Computed values

When unstrained Nb3Sb (A15, Pm-3n) is measured, the electron–phonon coupling constant is 0.3. When unstrained Nb3Sb (Pm-3n) is measured, the resistivity is 70 μΩ cm (single crystal, 295 K, spot-welded leads) and the resistivity is 72 μΩ cm (single crystal, 300 K, four-probe ac). PBEsol predicts that Nb3Sb (Pm-3n) (-3.6% uniaxial strain along [001]) has a resistivity from phonons at 300 K (in the basal plane) of 63.22 μΩ cm, a resistivity from phonons at 300 K (along c) of 53.46 μΩ cm, an electron-phonon coupling constant λ of 0.357 and an electrons' mean free path at 300 K of 6.063 nm.
r2SCAN predicts that ε-hafnium(II) hydride (I4/mmm) (under biaxial strain of +1.6% in the (001) plane, other dimensions fixed) has a resistivity from phonons at 300 K (in the basal plane) of 13.13 μΩ cm, a resistivity from phonons at 300 K (along c) of 13.63 μΩ cm, an electron-phonon coupling constant λ of 0.221 and an electrons' mean free path at 300 K of 15.96 nm.
PBEsol gives alpha-NiS (P63/mmc) a resistivity from phonons at 300 K (in the basal plane) of 53.03 μΩ cm, a resistivity from phonons at 300 K (along c) of 28.64 μΩ cm, an electron-phonon coupling constant λ of 0.806 and an electrons' mean free path at 300 K of 3.014 nm.
When RuO2 (P42/mnm) is measured, the resistivity is 35 μΩ cm and the resistivity is 36 μΩ cm (along c, 295 K, AC four-probe). PBEsol predicts that RuO2 (P42/mnm) has a resistivity from phonons at 300 K (in the basal plane) of 39.19 μΩ cm, a resistivity from phonons at 300 K (along c) of 40.62 μΩ cm, an electron-phonon coupling constant λ of 0.930 and an electrons' mean free path at 300 K of 4.365 nm.
PBEsol gives L12 TiPd3 (Pm-3m) (-1.6% uniaxial strain along [001]) a resistivity from phonons at 300 K (in the basal plane) of 11.18 μΩ cm, a resistivity from phonons at 300 K (along c) of 12.30 μΩ cm, an electron-phonon coupling constant λ of 0.068 and an electrons' mean free path at 300 K of 44.72 nm.
PBEsol gives AgAu₃ (P3̄m1) a resistivity from phonons at 300 K (in the basal plane) of 2.489 μΩ cm, a resistivity from phonons at 300 K (along c) of 3.601 μΩ cm, an electron-phonon coupling constant λ of 0.175 and an electrons' mean free path at 300 K of 33.37 nm.
In the lab, Au (Fm-3m) shows a resistivity of 2.21 μΩ cm (at 293 K), a resistivity of 2.214 μΩ cm (polycrystal, 293 K, handbook value) and an electron–phonon coupling constant of 0.13 (femtosecond pump-probe reflectivity). r2SCAN predicts that gold (I4/mmm) has a resistivity from phonons at 300 K (in the basal plane) of 2.884 μΩ cm, a resistivity from phonons at 300 K (along c) of 2.935 μΩ cm, an electron-phonon coupling constant λ of 0.210 and an electrons' mean free path at 300 K of 30.46 nm.
PBEsol predicts that TaTiC2 (P-4m2) has a resistivity from phonons at 300 K (in the basal plane) of 14.90 μΩ cm, a resistivity from phonons at 300 K (along c) of 15.18 μΩ cm, an electron-phonon coupling constant λ of 0.350 and an electrons' mean free path at 300 K of 9.126 nm.
In experiments on ZrB2 (P6/mmm), the resistivity is 9.2 μΩ cm (AlB2 type, 293 K) and the resistivity is 9 μΩ cm (C32, 293 K). r2SCAN gives AlB2-type zirconium boride a resistivity from phonons at 300 K (in the basal plane) of 4.867 μΩ cm, a resistivity from phonons at 300 K (along c) of 5.939 μΩ cm, an electron-phonon coupling constant λ of 0.127 and an electrons' mean free path at 300 K of 47.20 nm.
In the lab, unstrained AuIn2 (Fm-3m) shows a resistivity of 8 μΩ cm (295 K, quoted from Jan et al.) and a resistivity of 6.3 μΩ cm (273 K). PBEsol predicts that blue gold (AuIn₂) ((001) plane strained biaxially by -0.8%) has a resistivity from phonons at 300 K (in the basal plane) of 7.781 μΩ cm, a resistivity from phonons at 300 K (along c) of 7.437 μΩ cm, an electron-phonon coupling constant λ of 0.390 and an electrons' mean free path at 300 K of 15.51 nm.
In experiments on unstrained Pd (Fm-3m), the resistivity is 10.8 μΩ cm (bulk value) and the resistivity is 10.8 μΩ cm (293 K). PBEsol gives face-centered cubic palladium (under biaxial strain of -3% in the (001) plane, other dimensions fixed) a resistivity from phonons at 300 K (in the basal plane) of 6.499 μΩ cm, a resistivity from phonons at 300 K (along c) of 6.300 μΩ cm, an electron-phonon coupling constant λ of 0.317 and an electrons' mean free path at 300 K of 8.795 nm.
As measured, unstrained Os (P63/mmc) has a resistivity of 8.1 μΩ cm (polycrystal, 273 K, handbook value) and an electron–phonon coupling constant of 0.39 (by McMillan's formula). As measured, unstrained Os (hexagonal close packed, P63/mmc) has a resistivity of 9.5 μΩ cm (293 K). PBEsol predicts that hexagonal close-packed osmium ((0001) plane strained biaxially by -1.6%) has a resistivity from phonons at 300 K (in the basal plane) of 6.643 μΩ cm, a resistivity from phonons at 300 K (along c) of 5.211 μΩ cm, an electron-phonon coupling constant λ of 0.394 and an electrons' mean free path at 300 K of 9.611 nm.
PBEsol predicts that B2 MgLa (-2% strain applied along the [001] axis) has a resistivity from phonons at 300 K (in the basal plane) of 40.55 μΩ cm, a resistivity from phonons at 300 K (along c) of 40.96 μΩ cm, an electron-phonon coupling constant λ of 0.514 and an electrons' mean free path at 300 K of 3.745 nm.
PBEsol gives InAlP2 (R-3m) a resistivity from phonons at 300 K (in the basal plane) of 53.84 μΩ cm, a resistivity from phonons at 300 K (along c) of 38.24 μΩ cm, an electron-phonon coupling constant λ of 1.116 and an electrons' mean free path at 300 K of 2.833 nm.
PBEsol gives Pd₂In₃ (P3̄m1) a resistivity from phonons at 300 K (in the basal plane) of 8.067 μΩ cm, a resistivity from phonons at 300 K (along c) of 12.43 μΩ cm, an electron-phonon coupling constant λ of 0.238 and an electrons' mean free path at 300 K of 16.66 nm.
PBEsol gives HfZr₂C₃ (P3̄m1) (using the HfTa₂C₃ cell parameters) a resistivity from phonons at 300 K (in the basal plane) of 9.434 μΩ cm, a resistivity from phonons at 300 K (along c) of 9.279 μΩ cm, an electron-phonon coupling constant λ of 0.138 and an electrons' mean free path at 300 K of 34.43 nm.
PBEsol predicts that CoNiGe₂ (P4/mmm) (using the CoNiSi₂ cell parameters) has a resistivity from phonons at 300 K (in the basal plane) of 21.07 μΩ cm, a resistivity from phonons at 300 K (along c) of 23.05 μΩ cm, an electron-phonon coupling constant λ of 0.763 and an electrons' mean free path at 300 K of 5.004 nm.
r2SCAN gives HfNbCN (P3m1) a resistivity from phonons at 300 K (in the basal plane) of 32.65 μΩ cm, a resistivity from phonons at 300 K (along c) of 18.16 μΩ cm, an electron-phonon coupling constant λ of 0.291 and an electrons' mean free path at 300 K of 15.01 nm.
Measurements on In (I4/mmm) at ambient pressure find a resistivity of 8.33 μΩ cm (in the basal plane, 298 K) and an electron–phonon coupling constant of 0.805 (tunnelling). Measurements on In (tetragonal, I4/mmm) at ambient pressure find a resistivity of 8 μΩ cm (single crystal, along c, 298 K). r2SCAN predicts that bct indium metal (at p = 0.5 GPa) has a resistivity from phonons at 300 K (in the basal plane) of 9.359 μΩ cm, a resistivity from phonons at 300 K (along c) of 9.881 μΩ cm, an electron-phonon coupling constant λ of 1.157 and an electrons' mean free path at 300 K of 7.816 nm.
PBEsol gives HfZrC₂ (R3̄m) a resistivity from phonons at 300 K (in the basal plane) of 15.41 μΩ cm, a resistivity from phonons at 300 K (along c) of 15.14 μΩ cm, an electron-phonon coupling constant λ of 0.176 and an electrons' mean free path at 300 K of 22.55 nm.
In experiments on unstrained LaS (NaCl type, Fm-3m), the resistivity is 30 μΩ cm. r2SCAN predicts that rock-salt lanthanum monosulphide (Fm3̄m) ((001) plane strained biaxially by +2%) has a resistivity from phonons at 300 K (in the basal plane) of 21.67 μΩ cm, a resistivity from phonons at 300 K (along c) of 18.13 μΩ cm, an electron-phonon coupling constant λ of 0.464 and an electrons' mean free path at 300 K of 5.988 nm.
When TiB2 (P6/mmm) is measured, the resistivity is 9 μΩ cm (298 K, probably sintered sample) and the resistivity is 6.5 μΩ cm (single crystal, along c, 293 K). PBEsol gives AlB2-type titanium diboride (P6/mmm) (remark: doubtful) a resistivity from phonons at 300 K (in the basal plane) of 6.018 μΩ cm and a resistivity from phonons at 300 K (along c) of 7.554 μΩ cm.
In experiments on RhO2 (P42/mnm), the resistivity is 80 μΩ cm (film, 295 K). PBEsol predicts that rhodium(IV) oxide (P4₂/mnm) (at p = 1.5 GPa) has a resistivity from phonons at 300 K (in the basal plane) of 9.260 μΩ cm, a resistivity from phonons at 300 K (along c) of 12.19 μΩ cm, an electron-phonon coupling constant λ of 0.171 and an electrons' mean free path at 300 K of 12.11 nm.
Experiment gives unstrained Sc (P63/mmc) a resistivity of 70.9 μΩ cm (in the basal plane, 295 K, handbook value). Experiment gives unstrained Sc (α, hcp, P63/mmc) a resistivity of 28.7 μΩ cm (along c, 298 K). r2SCAN predicts that α-scandium (-4.5% strain applied along the [0001] axis) has a resistivity from phonons at 300 K (in the basal plane) of 65.16 μΩ cm, a resistivity from phonons at 300 K (along c) of 26.16 μΩ cm, an electron-phonon coupling constant λ of 0.558 and an electrons' mean free path at 300 K of 2.296 nm.
r2SCAN predicts that MoVC₂ (P3̄m1) has a resistivity from phonons at 300 K (in the basal plane) of 46.17 μΩ cm, a resistivity from phonons at 300 K (along c) of 44.66 μΩ cm, an electron-phonon coupling constant λ of 1.032 and an electrons' mean free path at 300 K of 1.824 nm.
PBEsol gives Ti₂CuGa (P4/mmm) (using the Ti₂CuAl cell parameters) a resistivity from phonons at 300 K (in the basal plane) of 25.66 μΩ cm, a resistivity from phonons at 300 K (along c) of 40.69 μΩ cm, an electron-phonon coupling constant λ of 0.425 and an electrons' mean free path at 300 K of 4.443 nm.
PBEsol gives Ni₂Al₃ (P3̄m1) (using the Pt₂Al₃ cell parameters) a resistivity from phonons at 300 K (in the basal plane) of 7.598 μΩ cm, a resistivity from phonons at 300 K (along c) of 11.91 μΩ cm, an electron-phonon coupling constant λ of 0.187 and an electrons' mean free path at 300 K of 18.85 nm.
In experiments on unstrained Li (Im-3m), the resistivity is 8.55 μΩ cm (273 K, conductivity). In experiments on unstrained Li (bcc, Im-3m), the resistivity is 9.3 μΩ cm (295 K). In experiments on unstrained Li (phase not stated), the electron–phonon coupling constant is 0.25 (point-contact (transport-like) lambda, free-electron model, point-contact spectroscopy). PBEsol predicts that hcp metallic lithium (+3% strain applied along the [0001] axis) has a resistivity from phonons at 300 K (in the basal plane) of 9.338 μΩ cm, a resistivity from phonons at 300 K (along c) of 10.29 μΩ cm, an electron-phonon coupling constant λ of 0.348 and an electrons' mean free path at 300 K of 10.85 nm.
PBEsol predicts that B11 ZrAg (P4/nmm) has a resistivity from phonons at 300 K (in the basal plane) of 14.10 μΩ cm and an electrons' mean free path at 300 K of 9.208 nm.
As measured, TiAl (P4/mmm) has a resistivity of 31 μΩ cm (295 K). As measured, TiAl (phase not stated) has a resistivity of 48.5 μΩ cm (fused sample). PBEsol predicts that titanium monoaluminide (P4/nmm) (superlattice period 4 + 4) has a resistivity from phonons at 300 K (in the basal plane) of 24.02 μΩ cm, a resistivity from phonons at 300 K (along c) of 66.59 μΩ cm, an electron-phonon coupling constant λ of 0.641 and an electrons' mean free path at 300 K of 5.862 nm.
r2SCAN gives WC-type molybdenum monophosphide (-0.8% strain applied along the [0001] axis) a resistivity from phonons at 300 K (in the basal plane) of 12.36 μΩ cm, a resistivity from phonons at 300 K (along c) of 8.942 μΩ cm, an electron-phonon coupling constant λ of 0.274 and an electrons' mean free path at 300 K of 10.70 nm.
Measurements on NbSiAs (P4/nmm) at ambient pressure find a resistivity of 410 μΩ cm (300 K). PBEsol gives NbSiAs (P4/nmm) (at p = 4 GPa) a resistivity from phonons at 300 K (in the basal plane) of 31.20 μΩ cm, a resistivity from phonons at 300 K (along c) of 37.98 μΩ cm, an electron-phonon coupling constant λ of 0.160 and an electrons' mean free path at 300 K of 15.40 nm.